DFT results

HSE06+D3 gives tetragonal ordered AgIn0.5Ga0.5Te2 (I-4, No. 82) a calculated band gap of 1.27 eV. In experiments on AgIn0.5Ga0.5Te2 (alloy, I-42d), the band gap is 1.14 eV (film, optical absorption).
DFT-HSE06 predicts that Gd2Mo3O12 (C2/c) has a calculated band gap of 4.70 eV.